[HSE06] orthorhombic GeSi3 (space group Pmmn), (001) slab, 10.9 Å thick hydrogen-passivated film: theoretical band gap = 1.77 eV
[HSE03+SOC] hexagonal Zn3S2Te (space group P63mc), (10-10) slab, 3.4 Å thick film: theoretical band gap = 1.84 eV
[LDA] monoclinic YAgS2 (space group C2/m), (001) slab, 12.2 Å thick film: theoretical band gap = 0.91 eV
[HSE06] 1T-PdSe2 (space group P-3m1): theoretical band gap = 0.00 eV [observed: PdSe2 (layered pentagonal, Pbca): band gap = 0.5 eV (optical transmission and reflection)]